DFT results

1. In3O4I (space group P4/mmm): HSE computed smallest valence-to-conduction band gap at the same k-point 1.236 eV
2. vacancy-ordered double perovskite rubidium hexabromostannate(IV), +1.5% (001) biaxial strain: r²SCAN computed smallest valence-to-conduction band gap at the same k-point 1.675 eV
3. Ge7 S1 Te6 (space group R-3m, No. 166), keeping the Sn7STe6 lattice: r²SCAN computed smallest valence-to-conduction band gap at the same k-point 0.831 eV
4. GaAl2BP4 (space group P3m1): HSE computed smallest valence-to-conduction band gap at the same k-point 1.512 eV
5. Be1 Se2 Te3 Zn4 (space group Cm, No. 8), at 2 GPa: HSE computed smallest valence-to-conduction band gap at the same k-point 2.235 eV
6. rock-salt baria, under biaxial strain of +2.4% in the (001) plane, other dimensions fixed: DSH computed smallest valence-to-conduction band gap at the same k-point 4.713 eV; vs experiment: unstrained BaO (NaCl type, Fm-3m): smallest direct gap 3.98 eV (single crystal, 2 K, direct gap at X point)
7. 2H-SnS2 (space group P-3m1), -3% uniaxial strain along [1-100]: HSE06+D3(BJ) computed smallest valence-to-conduction band gap at the same k-point 2.753 eV; vs experiment: unstrained SnS2 (P-3m1): smallest direct gap 2.88 eV (optical measurement)
8. foordite (tin niobate): GGA-PBEsol computed smallest valence-to-conduction band gap at the same k-point 1.814 eV
9. Ga4 P4 S1 Zn1 (space group R3m, No. 160), +1.5% (11-20) biaxial strain: HSE computed smallest valence-to-conduction band gap at the same k-point 2.330 eV
10. NaN3 (space group R-3m): GW (G0W0 from HSE06) computed smallest valence-to-conduction band gap at the same k-point 8.062 eV
11. Hg1 K2 Se1 (space group Fm-3m, No. 225): mBEEF computed smallest valence-to-conduction band gap at the same k-point 2.288 eV
12. α-GeTe (space group R3m), at 1.5 GPa: r²SCAN computed smallest valence-to-conduction band gap at the same k-point 0.678 eV
13. Ba2 Ca1 Sb2 (space group P-3m1, No. 164): HSE12s computed smallest valence-to-conduction band gap at the same k-point 0.983 eV
14. Be1 Ga1 Nb1 Os1 (space group F-43m, No. 216): HSE computed smallest valence-to-conduction band gap at the same k-point 0.886 eV
15. Ca1 In2 Te4 (space group I-4, No. 82): HSE computed smallest valence-to-conduction band gap at the same k-point 2.080 eV
16. Al3GaO6 (space group Pc), +2% uniaxial strain along [010], other dimensions held: HSE computed smallest valence-to-conduction band gap at the same k-point 6.197 eV; vs experiment: Al3GaO6 (alloy, R-3c): band gap 7.88 eV (film, XPS energy-loss onset)
17. GaAl3N4 (space group P3m1), +2.4% uniaxial strain along [0001], other dimensions held: HSE computed smallest valence-to-conduction band gap at the same k-point 4.408 eV; vs experiment: GaAl3N4 (alloy, P63mc): band gap 5.2 eV (film, doped, 295 K, photoluminescence)
18. Ca3 Ge1 O1 (space group Imma, No. 74), under biaxial strain of +2.25% in the (001) plane, other dimensions fixed: TASK computed smallest valence-to-conduction band gap at the same k-point 0.907 eV; vs experiment: unstrained Ca3 Ge1 O1 (Imma): band gap 0.8 eV (powder, diffuse reflectance)
19. Be1 Cd1 Se1 Te1 (space group Pmm2, No. 25), ε_[001] = +0.5%, uniaxial: r²SCAN computed smallest valence-to-conduction band gap at the same k-point 1.438 eV
20. SnH4 (space group C2/c), at 2 GPa: LDA computed smallest valence-to-conduction band gap at the same k-point 4.321 eV
21. Mo1 N3 Sc1 (space group Ama2, No. 40), +4.5% (100) biaxial strain: DD-RSH-CAM computed smallest valence-to-conduction band gap at the same k-point 2.587 eV
22. ZnSiP2 (space group Pna21): HISS computed smallest valence-to-conduction band gap at the same k-point 2.546 eV; vs experiment: ZnSiP2 (chalcopyrite, I-42d): smallest direct gap 2.96 eV (298 K, at Gamma)
23. Be2ZnHgSe4 (space group I-4): GLLB-SC computed smallest valence-to-conduction band gap at the same k-point 2.663 eV
24. Al2 B4 N3 P3 (space group C222, No. 21), ε_[100] = -1.5%, uniaxial: MN12-SX computed smallest valence-to-conduction band gap at the same k-point 1.457 eV
25. double perovskite Sr2AlTaO6 (space group Fm-3m), +1.2% uniaxial strain along [001]: HSE computed smallest valence-to-conduction band gap at the same k-point 5.213 eV, energy relative to the unstrained structure 1.265 meV/atom, axial stress under uniaxial loading (tensile positive) 2.815 GPa
26. ordered Sc0.25In0.25Al0.5N (space group C2/m, No. 12), at 4 GPa: HSE computed smallest valence-to-conduction band gap at the same k-point 3.294 eV
27. InAl2P3 (space group I-4m2), on the lattice of InAl2As3: HSE computed smallest valence-to-conduction band gap at the same k-point 2.221 eV
28. ordered Cd0.4Zn0.6S0.2Te0.8 (space group R3m, No. 160): PBEsol+U computed smallest valence-to-conduction band gap at the same k-point 0.241 eV
29. ordered In0.5Al1.5PBi (space group Cmm2, No. 35): TASK computed smallest valence-to-conduction band gap at the same k-point 0.879 eV
30. Rb2ZrCl2Br4 (space group C2/m), +2% uniaxial strain along [010], other dimensions held: HSE computed smallest valence-to-conduction band gap at the same k-point 4.103 eV
31. Br1 Cl2 Rb1 (space group R-3m, No. 166), keeping the CsBrCl2 lattice: LDA computed smallest valence-to-conduction band gap at the same k-point 2.496 eV
32. Cu1 In2 Sb1 Se2 (space group I-4m2, No. 119), keeping the CuIn2AsSe2 lattice: HISS computed smallest valence-to-conduction band gap at the same k-point 0.830 eV